- InGaSeTe [R3m], -1.2% biaxial strain in the (0001) plane: PET-OMat-S+D3(BJ) (machine-learned potential) cell volume per atom 29.0 Å³ per atom
- Gd2Cu5Zn2 [R-3m, rhombohedral]: PBE+U formation energy from the elements -0.21 eV/atom
- La2RuAlO6 [P4/mmm, tetragonal]: GGA-PBEsol (remark: doubtful) magnetic moment per atom 0.03 Bohr magnetons per atom
- Bi2Te [P-3m1], +0.75% biaxial strain in the (0001) plane: LDA cell volume per atom 33.1 Å³ per atom
- ZnSnN2 [P-6m2]: PBE+D3(BJ) formation energy from the elements 0.72 eV/atom
- W4ZrN5 [I4/m, tetragonal], at 3 GPa: GGA-PBE electronic DOS in a window of about ±0.2 eV centered on the Fermi energy 0.349 states/eV per atom
- vanadium hemicarbide [P-3m1, trigonal]: GGA-PBE cell volume per atom 11.0 Å³ per atom; vs lab value: V2C (Pbcn): volume 10.99 Å³/atom (diffraction)
- boron nitride [Fmm2, orthorhombic], +4.5% biaxial strain in the (010) plane, other dimensions held: GW (G0W0@PBE) calculated band gap 4.56 eV; vs lab value: unstrained BN (hexagonal, P63/mmc): band gap 5.8 eV (direct)
- CdMnS2 [Cm], +1.2% uniaxial strain along [100]: GGA-PBE average electron effective mass 0.24 mₑ
- 2H-Si0.5Ge0.5, +2% biaxial strain in the (0001) plane: GGA-PBEsol lowest zone-centre optic mode frequency (negative when imaginary) 57.09 cm-1
- PbSnSTe [C2/m, monoclinic]: PET-MAD-S 1.6 (machine-learned potential) cell volume per atom 29.6 Å³ per atom
- HfRh3 [Pm-3m], -3.6% biaxial strain in the (001) plane: r²SCAN cell volume per atom 14.5 Å³ per atom; vs lab value: unstrained HfRh3 (Pm-3m): volume 14.96 Å³/atom (diffraction)